{"formula": "Mg2NiO3", "sg": "Immm, #71", "case": "uniaxial strain ε = -0.5% along [100]", "xc": "HSE", "volume [Å3/atom]": 9}
{"formula": "TaSi", "sg": "Pnma, #62", "xc": "PET-OMAD-S (machine-learned potential)", "volume [Å3/atom]": 15}
{"formula": "Nb5Cr", "sg": "Cmmm, #65", "case": "pressure: 20 GPa", "xc": "HSE", "volume [Å3/atom]": 15}
{"formula": "TaNiIr2", "sg": "I-4m2, #119", "xc": "r²SCAN", "volume [Å3/atom]": 14}
{"formula": "BaAu3In", "sg": "I4mm, #107", "xc": "DFT-LDA", "volume [Å3/atom]": 24}
{"formula": "ordered MgHf0.5Zr0.5N2", "sg": "P2/m, #10", "xc": "GGA-PBEsol", "volume [Å3/atom]": 11}
{"formula": "ordered Ba0.75Ca0.25O", "sg": "Cmmm, #65", "xc": "GGA-PBEsol", "volume [Å3/atom]": 19}
{"formula": "CaYS2", "sg": "P4/mmm", "xc": "r²SCAN", "volume [Å3/atom]": 22}
{"formula": "rutile-type CrO2", "xc": "r²SCAN", "remark": "not the ground state", "volume [Å3/atom]": 9, "experiment": "volume = 9.50 Å³/atom (diffraction)"}
{"formula": "rock-salt SrO", "sg": "Fm-3m", "case": "+1.2% biaxial strain in the (110) plane", "xc": "PET-OMAD-S (machine-learned potential)", "volume [Å3/atom]": 17, "experiment": "unstrained SrO (Fm-3m): volume = 17.19 Å³/atom (298 K, diffraction)"}
{"formula": "r-BN", "case": "+1% (0001) biaxial strain", "xc": "r²SCAN+rVV10", "volume [Å3/atom]": 9, "experiment": "unstrained BN (F-43m): volume = 5.91 Å³/atom (diffraction)"}
{"formula": "K2Na2OSe", "sg": "P4mm, #99", "xc": "mBEEF", "volume [Å3/atom]": 22}
{"formula": "NbPd2", "sg": "C2/m, #12", "xc": "vdW-DF3-opt2", "volume [Å3/atom]": 16}
{"formula": "LaCu2BiO2Se2", "sg": "P4mm", "xc": "HSE", "volume [Å3/atom]": 18}
{"formula": "VPd6In", "sg": "P4/mmm, #123", "xc": "GGA-PBEsol", "volume [Å3/atom]": 15}
{"formula": "BaCaPd", "sg": "P21/m, #11", "xc": "r²SCAN", "volume [Å3/atom]": 38}
{"formula": "TiRh3", "sg": "Pm-3m, #221", "xc": "r²SCAN", "volume [Å3/atom]": 14, "experiment": "volume = 13.96 Å³/atom (diffraction)"}
{"formula": "BaMg2Si2", "sg": "I4/mmm, #139", "xc": "SCAN+rVV10", "volume [Å3/atom]": 23, "experiment": "volume = 23.98 Å³/atom (diffraction)"}
{"formula": "ordered Mg0.2Zn0.8S0.2Se0.8", "sg": "R3m, #160", "xc": "PET-OMAD-S (machine-learned potential)", "volume [Å3/atom]": 22}
{"formula": "KAgTe", "sg": "P63/mmc, #194", "xc": "LAK", "volume [Å3/atom]": 33}
{"formula": "CsHg2InSe4", "sg": "I222", "xc": "DFT-LDA", "volume [Å3/atom]": 31}
{"formula": "CrCu3Te2Se2", "sg": "Cmm2", "xc": "HISS", "volume [Å3/atom]": 25}
{"formula": "Ni2PtAg3Bi6", "sg": "R-3, #148", "case": "+1% (0001) biaxial strain", "xc": "r²SCAN", "volume [Å3/atom]": 23}
{"formula": "H-phase Ti2AlC", "xc": "BEEF-vdW", "volume [Å3/atom]": 14}
{"formula": "hexagonal RhB", "xc": "GGA-PBEsol", "volume [Å3/atom]": 10}
{"formula": "ordered Cd0.8Hg0.2Te", "sg": "Imm2, #44", "xc": "GGA-PBEsol", "volume [Å3/atom]": 34}
{"formula": "FeRhNi", "sg": "I4mm, #107", "xc": "SevenNet-l3i5 (machine-learned potential)", "remark": "doubtful: it relaxed to a cell whose proportions differ from the given one's by over 8%", "volume [Å3/atom]": 12}
{"formula": "Y2PtAg", "sg": "Fm-3m, #225", "xc": "GGA-PBEsol", "volume [Å3/atom]": 22}
{"formula": "ordered Zr2As0.75P0.25", "sg": "I4mm, #107", "xc": "r²SCAN", "volume [Å3/atom]": 20}
{"formula": "InGaAlP3", "sg": "Cmc21, #36", "xc": "PET-MAD-S 1.6 (machine-learned potential)", "volume [Å3/atom]": 22}
{"formula": "LaPdGa2Si", "sg": "I4mm, #107", "xc": "DFT-LDA", "volume [Å3/atom]": 19}
{"formula": "TaNbSi2C4", "sg": "P3m1", "case": "-3% biaxial strain in the (10-10) plane", "xc": "HSE", "volume [Å3/atom]": 12}